Formula  Symmetry  System  Method  Remark  Result  experiment
Al1 Bi1 V3  I4/mmm  -  r2SCAN+rVV10  -  largest site-resolved magnetic moment 1.57 μ_B; magnetic polarization J 0.00 T; absolute DOS spin polarization at E_F 0.00 %  -
F6 K4 Mg2 O6 Os1 Ta1  P3m1  -  DFT-HSE06  -  calculated band gap 1.3 eV  -
Cs3CoFe3O8  Cc  -  DFT-HSE06  -  V/N 19 Å3/atom  -
Hf4 N9 Na2 V3  C2/m  double counting: fixed, bands: pbesol, kelvin: 600  PBEsol+DMFT at 600 K with a fixed double counting, paramagnetic  -  DMFT bandgap E_g in the PM phase 0.0 eV; DMFT mass renormalization 2.32; electronic specific heat coefficient γ per formula unit from dynamical mean-field theory 31.5 mJ/(mol K²); max. long-lived local moment m_z (DMFT, PM phase) 1.07 μ_B; largest equal-time local moment ⟨m_z²⟩^(1/2) from dynamical mean-field theory (DMFT) 1.97 μ_B  -
B2 La1 Ni2 Rh5  Cmmm  -  DFT-PBEsol  -  K_0 213 GPa  -
Ac2 Co1 N2  I4/mmm  -  DFT-PBEsol  -  K_0 111 GPa  -
ErZrSbO5  Pca21  -  r2SCAN+rVV10  -  V/N 16 Å3/atom  -
O5 Sr2 Te1  C2/c  -  DFT-r2SCAN  -  density 5.36 g/cm3; signed distance to the hull of all other phases (positive above) 2 meV per atom; cohesive energy E_c 4.84 eV atom⁻¹  -
Fe2 K1 Se3  Cmcm  -  DFT-HSE06  -  electronic band gap at the HSE06 level 1.94 eV  -
Ir3 Si4 W1  P2_1/m  -  DFT-r2SCAN  -  density 12.40 g/cm3; cohesive energy E_c 6.55 eV atom⁻¹; total density of states (TDOS) at E_F 0.364 per eV per atom  -
Ga2 P2 Pa1 Th2  R-3m  -  DFT-r2SCAN  -  K_0 108 GPa  -
Au1 In1 O4 Zn2  R3m  reaction: release_Zn  the RPA on a reaction (on r2SCAN's orbitals, with some energies from r2SCAN)  with the correction of another form of a product  ΔE_rxn (RPA) for loss of Zn(s) 3.23 eV per Zn atom  -
S1 V1  Pmmn  -  DFT-r2SCAN  -  largest site-resolved magnetic moment 2.34 μ_B; magnetic polarization J 0.00 T; ferromagnetic stabilization energy relative to the lowest competing magnetic order -242 meV per magnetic atom  -
Cu3 O3 Si1  P1  -  DFT-r2SCAN  -  V/N 13 Å3/atom  -
FeIr  P4/mmm  no spin  DFT-r2SCAN  -  V/N 12 Å3/atom  -
F7 Pd1 Sc1 Zn1  P-1  -  DFT-r2SCAN  -  largest site-resolved magnetic moment 1.42 μ_B; ferromagnetic stabilization energy relative to the lowest competing magnetic order -1 meV per magnetic atom  -
Fe1 P1 Zr1  Pnma  -  DFT-r2SCAN  -  largest site-resolved magnetic moment 2.31 μ_B; magnetic polarization J 0.00 T; absolute DOS spin polarization at E_F 0.00 %; ferromagnetic stabilization energy relative to the lowest competing magnetic order -74 meV per magnetic atom  -
La3Co2Pd18Si6  Immm  -  DFT-r2SCAN  -  V/N 16 Å3/atom  -
Ge1 Pt3 Se5  P2_1/m  -  r2SCAN+rVV10  -  density 9.44 g/cm3; signed distance to the hull of all other phases (positive above) 124 meV per atom; cohesive energy E_c 4.37 eV atom⁻¹; total density of states (TDOS) at E_F 0.31 per eV per atom  -
As2 O6 Pt1  P-31m  (2-1-11) slab  DFT-r2SCAN  -  specific surface energy 0.5 J/m2  -
P2 Rh3 Sc3 Si1  P-62m  -  DFT-r2SCAN  -  net spin moment 0.0 μB/atom  -
K1 Na1 O6 W2  P4/mmm  (100) slab  DFT-r2SCAN  -  specific surface energy 1.1 J/m2  -
Ga2 Ge2 O8 Sr1  P2_1/c  -  DFT-r2SCAN  -  V/N 15 Å3/atom  volume = 14.67 Å³/atom (diffraction)
Zr3TaTc4C4  P2  -  a learned potential, on a structure that the potential relaxed and DFT didn't  -  volume of the MLFF-optimized structure without DFT optimization 13.07 Å3/atom; MLFF formation energy E_form of the MLFF-optimised structure without DFT re-optimisation -0.590 eV atom⁻¹; MLIP energy above competing phases (MLIP-relaxed structure, no DFT relaxation) 75 meV per atom  -
In2 Pt1 Zr2  I4_1/amd  -  DFT-r2SCAN  -  heat of formation -0.7 eV atom⁻¹  -
Cr3 Se2 Te1  R-3m  -  r2SCAN+rVV10  -  calculated band gap 0.0 eV  -
hexagonal Ni2P  -  -  DFT-r2SCAN  -  shear modulus μ 43 GPa; Young's modulus (Y) 120 GPa  -
Ni1 Pd2 Zn1  P4/mmm  -  DFT-r2SCAN  -  density 10.42 g/cm3; signed distance to the hull of all other phases (positive above) 83 meV per atom; cohesive energy E_c 3.86 eV atom⁻¹; total density of states (TDOS) at E_F 0.51 per eV per atom  -
Ca5 Pt1 Si2  I4/mcm  -  DFT-PBEsol  -  K_0 46 GPa  -
Co1 Hf4 Pd5 Sn4  P-42m  -  DFT-PBEsol  -  shear modulus μ 44 GPa; Young's modulus (Y) 121 GPa  -
Cd3TeO5  P21/c  -  r2SCAN+rVV10  -  V/N 14 Å3/atom  -
Ge4 Hf1 Mn1 Ni1 Zn2  Pmm2  -  DFT-r2SCAN  -  density 7.54 g/cm3; signed distance to the hull of all other phases (positive above) 184 meV per atom; cohesive energy E_c 3.76 eV atom⁻¹; total density of states (TDOS) at E_F 0.25 per eV per atom  -